Compound; Symmetry; System; experiment; Method; Remark; Result
Li4CuNBr2; Immm; -; -; HISS; -; "computed largest energy gap near the Fermi level 2.882 eV; computed gap between the highest occupied and lowest unoccupied levels 2.882 eV"
RbKBrI; P4/mmm; -; -; AM05; -; "computed largest energy gap near the Fermi level 4.332 eV; computed gap between the highest occupied and lowest unoccupied levels 4.332 eV"
In2Si2O7; Fd-3m; Co substituting for In, 1 in 8; -; r2SCAN+rVV10; -; "computed largest energy gap near the Fermi level 1.023 eV; computed gap between the highest occupied and lowest unoccupied levels 0.384 eV"
Mg2Zn6S7Se; Cm; -; -; HSE06 hybrid DFT; -; "computed largest energy gap near the Fermi level 3.187 eV; computed gap between the highest occupied and lowest unoccupied levels 3.187 eV"
BaB6 (barium boride); Pm-3m; -; -; HISS; -; "computed largest energy gap near the Fermi level 0.429 eV; computed gap between the highest occupied and lowest unoccupied levels 0.429 eV"
calcium lead sulfide (CaPb4S5); I4/m; -; -; HSE06 hybrid DFT; -; "computed largest energy gap near the Fermi level 1.658 eV; computed gap between the highest occupied and lowest unoccupied levels 1.658 eV"
InS (indium(II) sulfide); Pnnm; Bi dopant on an In site, 1 in 16; undoped InS (orthorhombic, Pnnm): band gap = 1.9 eV; HSE06 hybrid DFT; -; "computed largest energy gap near the Fermi level 0.945 eV; computed gap between the highest occupied and lowest unoccupied levels 0.945 eV"
Bi2TeO5; Aem2; -; band gap = 3.21 eV; HSE06+D3(BJ); -; "computed largest energy gap near the Fermi level 3.155 eV; computed gap between the highest occupied and lowest unoccupied levels 3.155 eV"
molybdenum indium sulfide (Mo3InS3); P6_3/m; neutral S-site vacancy, 28-atom cell; -; HSE06 hybrid DFT; -; "computed largest energy gap near the Fermi level 0.247 eV; computed gap between the highest occupied and lowest unoccupied levels 0.247 eV"
Zn6AgTi7O21; R3; far pair; -; HSE06 hybrid DFT; -; "computed largest energy gap near the Fermi level 2.364 eV; computed gap between the highest occupied and lowest unoccupied levels 1.359 eV; total spin magnetic moment of the cell 2 μB; largest on-site spin moment 0.778 μB"
cesium potassium chloride (Cs3KCl4); Cmmm; -; -; B3LYP; -; "computed largest energy gap near the Fermi level 6.345 eV; computed gap between the highest occupied and lowest unoccupied levels 6.345 eV"
Ga2GeO5; Pnnm; P dopant on an O site (site 2 of 4), 1 in 20; -; DFT-LDA; doubtful; computed largest energy gap near the Fermi level 0.719 eV
Li2SnGeS4; Cm; Bi substituting for Sn, 1 in 4; -; HSE06 hybrid DFT; -; "computed largest energy gap near the Fermi level 1.406 eV; computed gap between the highest occupied and lowest unoccupied levels 0.000 eV"
stannite copper cadmium tin selenide; -; Co dopant on a Cu site, 1 in 8; undoped Cu2CdSnSe4 (stannite, I-42m): band gap = 0.94 eV (direct); HISS; doubtful: the moment doesn't fit the electron count, so bands are partly filled on this k-mesh; "computed largest energy gap near the Fermi level 1.063 eV; computed gap between the highest occupied and lowest unoccupied levels 0.000 eV; total spin magnetic moment of the cell 2.75 μB; largest on-site spin moment 2.628 μB"
cesium rubidium magnesium bromide (CsRb2MgBr5); Immm; Ca dopant on a Rb site, 1 in 8; -; HSE06 hybrid DFT; -; "computed largest energy gap near the Fermi level 4.499 eV; computed gap between the highest occupied and lowest unoccupied levels 0.000 eV"
W2Mo2Se3Te5; P3m1; neutral Se-site vacancy (site 3 of 3), 36-atom cell; -; PBE0@PBE; -; "computed largest energy gap near the Fermi level 1.424 eV; computed gap between the highest occupied and lowest unoccupied levels 1.424 eV"
Hf2TiS2Se4; -; Bi dopant on a S site in a sheet, 1 in 6; -; r2SCAN+rVV10+SOC; -; "computed largest energy gap near the Fermi level 0.417 eV; computed gap between the highest occupied and lowest unoccupied levels 0.000 eV"
orthorhombic zinc germanium dinitride; -; W dopant on a Zn site, 1 in 8; undoped ZnGeN2 (Pna21): band gap = 3.3 eV (approximate value); HSE06 hybrid DFT; doubtful: the moment doesn't fit the electron count, so bands are partly filled on this k-mesh; "computed largest energy gap near the Fermi level 2.436 eV; computed gap between the highest occupied and lowest unoccupied levels 0.000 eV; total spin magnetic moment of the cell 1.75 μB; largest on-site spin moment 0.625 μB"
BaGeAs2O8; C2/m; neutral Ge-on-As antisite, 36-atom cell; -; HSE06 hybrid DFT; -; "computed largest energy gap near the Fermi level 2.854 eV; computed gap between the highest occupied and lowest unoccupied levels 2.076 eV; total spin magnetic moment of the cell 1 μB; largest on-site spin moment 0.756 μB"
SrAsH; P21/m; -; -; HSE06 hybrid DFT; -; "computed largest energy gap near the Fermi level 1.238 eV; computed gap between the highest occupied and lowest unoccupied levels 1.238 eV"
Pb6S5Se; P-3m1; N dopant on a S site (site 2 of 3), 1 in 15; -; HSE06 hybrid DFT; -; computed largest energy gap near the Fermi level 0.620 eV
NaAg2PS4; I-42m; -; -; DD-RSH-CAM; -; "computed largest energy gap near the Fermi level 3.386 eV; computed gap between the highest occupied and lowest unoccupied levels 3.386 eV"
InGaZnO4 (indium gallium zinc oxide); R3m; Sn dopant on a Zn site, 1 in 4; undoped InGaZnO4 (phase not stated): band gap = 3.4 eV; PBE0; -; "computed largest energy gap near the Fermi level 1.891 eV; computed gap between the highest occupied and lowest unoccupied levels 1.800 eV"
cesium barium iodide (Cs2BaI4); C2/m; neutral Ba-site vacancy, 28-atom cell; -; HSEsol; -; "computed largest energy gap near the Fermi level 2.323 eV; computed gap between the highest occupied and lowest unoccupied levels 1.829 eV"